Task: estimate the MACE-MPA-0 (machine-learned potential) result for TiTaGe₄ [F222] (under biaxial strain of +1% in the (100) plane, other dimensions fixed).
Answer: elastic strain energy 4.179 meV/atom and mean in-plane normal stress in the tension-positive convention 4.050 GPa

Q: What does DFT-PBEsol give for WReS₂Se₂ [P-6m2]?
A: The net spin moment is 0.00 Bohr magnetons per atom.

Q: What does PET-OMat-S (machine-learned potential) give for CoNiGeSi [P4mm] (under biaxial strain of -1.5% in the (100) plane)?
A: The elastic strain energy is 2.396 meV/atom and the mean in-plane normal stress in the tension-positive convention is -2.134 GPa.

Task: estimate the DFT-r2SCAN result for Na₄FeO₃ [Cc] (under uniaxial strain of +2% in the [001] direction, other dimensions fixed).
Answer: conduction-band effective mass 0.48 m_e

Q: What does DFT-PBE give for Fe₆GaSi [P4/mmm] (at p = 10 GPa)?
A: The net spin moment is 1.64 Bohr magnetons per atom.

Task: estimate the Stillinger-Weber (force field) result for Cd2Hg2S3Se [Pmm2].
Answer: lowest q = 0 optical phonon frequency ν_opt (minus sign if imaginary) 56.94 1/cm

Q: What does DFT-PBE give for In₂AlP₂As [P3m1] (under biaxial strain of +3% in the (0001) plane)?
A: The cell volume per atom is 26.6 A^3/atom.

Task: estimate the rev-vdW-DF2 result for Pd₃AlPb₂I₂ [Imm2].
Answer: enthalpy of formation -0.33 eV per atom

Q: What does HSE06@PBE give for h-BN [P63/mmc] (+1% biaxial strain in the (0001) plane, other dimensions held)?
A: The calculated smallest direct gap is 4.717 eV.
Experimentally, BN (hexagonal (layered), P63/mmc) has a smallest direct gap of 6.42 eV (film, 300 K, photocurrent excitation spectroscopy).

Task: estimate the HSE06@PBE result for ordered Pb₂ZnSe₀.₅Te₂.₅ [Pm] (under biaxial strain of -0.8% in the (010) plane).
Answer: calculated smallest direct gap 1.363 eV

Q: What does DFT-PBEsol give for GeTaCSn [P3m1] (at 12 GPa)?
A: The cell volume per atom is 16.7 A^3/atom.

Task: estimate the DFT-PBEsol result for ordered YScAl₀.₅In₀.₅Sb₃ [P2/m].
Answer: density of states within about 0.4 eV of the Fermi energy 0.465 states/eV per atom